PBEsol predicts that Fe7Pd (Cmmm) (-1% uniaxial strain along [100]) has a calculated band gap of 0.00 eV. r2SCAN gives rutile tin(IV) oxide (+0.75% equibiaxial strain in (110)) a calculated band gap of 1.58 eV. Experimentally, unstrained SnO2 (rutile, P42/mnm) has a band gap of 3.8 eV (powder, UV-vis-NIR diffuse reflectance). HSE06 gives trigonal ordered Sn0.5Si0.5C (P3m1) (ordered, space group P3m1, 25% unlike pairs) a calculated band gap of 1.88 eV. HSE06 gives Li8CeO6 (R-3) a calculated band gap of 4.67 eV. HSE06@PBE gives monoclinic HfO8SiZr2 (C2/m) a calculated band gap of 4.41 eV. LDA gives Ga4Sb3As (P-43m) (-1% uniaxial strain along [001]) a calculated band gap of 0.00 eV. In experiments on unstrained GaAs0.25Sb0.75 (alloy, F-43m), the band gap is 0.68 eV (polycrystal, 300 K, optical). HSE06@PBE gives monoclinic Bi2Cl8S2Zn3 (C2/m) a calculated band gap of 3.70 eV. PBE+D3(BJ) predicts that rhombohedral Mo2O11Ta2 (R-3m) (at a pressure of 8 GPa) has a calculated band gap of 2.80 eV. r2SCAN predicts that orthorhombic Ba3O9Ti2Zr (Cmm2) (+1.6% equibiaxial strain in (100)) has a calculated band gap of 2.56 eV. LDA predicts that rhombohedral ordered AlP0.5As0.5 (R3m) has a calculated band gap of 1.27 eV. HSEsol gives tetragonal BaPbSe6Sn2 (P4/mmm) a calculated band gap of 0.00 eV. SCAN gives rhombohedral ordered In0.2Ga0.8P (R3m) (at a pressure of 1.5 GPa) a calculated band gap of 1.48 eV. r2SCAN gives orthorhombic Au3S2TaTe2 (Cmm2) (-2.4% equibiaxial strain in (010)) a calculated band gap of 0.93 eV. HSE06@PBE predicts that monoclinic AlGaIn2N4 (Cm) has a calculated band gap of 1.77 eV. r2SCAN predicts that Pb2BiNbO6 (Amm2) (-2% biaxial strain in the (010) plane) has a calculated band gap of 2.12 eV. HSE06 predicts that rhombohedral ordered Sn0.5Ge0.5Se (R-3m) (+2.4% equibiaxial strain in (0001)) has a calculated band gap of 0.00 eV. GW (G0W0@PBE) predicts that h-BN (P63/mmc) (at 4.5 GPa) has a calculated band gap of 4.51 eV. Measurements on BN (hexagonal, P63/mmc) at ambient pressure find a band gap of 6.5 eV (approximate value). WC predicts that a 2D form of ClCrP (uniaxial strain of +3% in the sheet plane, transverse to the shortest primitive vector, no Poisson relaxation) has a calculated band gap of 0.80 eV. GW (G0W0@PBE) gives orthorhombic CaIPSr (Pmm2) a calculated band gap of 1.76 eV. HSE06@PBE gives LaLuAl2O6 (Fm-3m) a calculated band gap of 5.01 eV. SCAN predicts that tetragonal AlHf2LiO6 (P4/mmm) has a calculated band gap of 0.30 eV. HSE06 predicts that a 2D form of plumbous oxide (PbO) has a calculated band gap of 3.36 eV. HSE06 predicts that cadmium(II) telluride (CdTe) (+2.4% [111] uniaxial strain) has a calculated band gap of 1.19 eV. Experiment gives unstrained CdTe (F-43m) a band gap of 1.44 eV (298 K). PBE+D3(BJ) predicts that GaB5N5P (Cm) has a calculated band gap of 0.00 eV. HSE06 predicts that trigonal Ge2SnTe3 (P-3m1) has a calculated band gap of 0.22 eV. PBEsol predicts that tetragonal caesium superoxide (I4/mmm) (+2% equibiaxial strain in (001)) has a calculated band gap of 0.00 eV. r2SCAN gives cubic Ga2LiPd (Fm-3m) (at a pressure of 5 GPa) a calculated band gap of 0.00 eV. B3LYP gives Li3CuO3 (P42/mnm) (+3% biaxial strain in the (001) plane) a calculated band gap of 2.96 eV. As measured, Li3CuO3 (phase not stated) has a band gap of 0.88 eV (298 K, n-type). PBEsol predicts that orthorhombic FeNi (Pmm2) has a calculated band gap of 0.00 eV. PBE gives T′-praseodymium cuprate (+2.4% equibiaxial strain in (001)) a calculated band gap of 0.00 eV. PBEsol predicts that In3AlAs4 (P3m1) (on the lattice of In3AlSb4) has a calculated band gap of 0.00 eV. LDA predicts that tetragonal BaO6Ru2Sr (P4/mmm) (-4.5% equibiaxial strain in (001)) has a calculated band gap of 0.00 eV.